Simulation summary

formula	symmetry	case	observed	functional	remark	result
Ca3MnNiO6	R-3c	-	ordered moment 2.2 μB (for Mn, neutron powder diffraction)	HSEsol	not the ground state	calculated widest gap near the Fermi level 4.052 eV; calculated gap between filled and empty levels 4.052 eV; largest spin moment on one atom 2.712 μB
TaWMoSe6	Cm	neutral selenium vacancy (site 1 of 6), periodic cell with 27 atoms	-	optPBE-vdW	-	density of states within about 0.4 eV of the Fermi level 0.425 states/eV per atom
Ag2Ga2SSe3 (100)	C2	slab thickness = 5.4 Å	-	GAM	-	ionization energy 5.84 eV
KInTe2	I4/mcm	(100) surface, 12.8 Å film	-	PBEsol+D3	-	electron affinity 3.93 eV
Ba2La4As3N2 (101)	I4/mmm	slab thickness = 14.3 Å	-	r²SCAN+SOC	-	calculated band gap 0.00 eV
rocksalt NaH	-	neutral sodium vacancy, H-rich environment, 54 atoms per supercell	-	DFT (PBEsol)	-	formation energy 2.66 eV
Pt5Al	Cmmm	cobalt dopant on a platinum site (site 1 of 3), on 1 of 30 sublattice sites	-	EV93	-	density of states within about 0.4 eV of the Fermi level 0.690 states/eV per atom; spin polarisation near the Fermi level -3.67 %; net spin moment of the cell 2.979 μB; largest spin moment on one atom 1.953 μB
A15 Nb3Ir	-	tin dopant on an iridium site, on 1 of 8 sublattice sites	-	r²SCAN+SOC	-	substitution energy 1.54 eV